In experiments on N4Si3 (P63/m), the volume is 10.39 Å³/atom (200 K, diffraction).
Task: estimate the PBEsol result for willemite-II N<sub>4</sub>Si<sub>3</sub> (space group I-43d).
Answer: volume 10 Å³/atom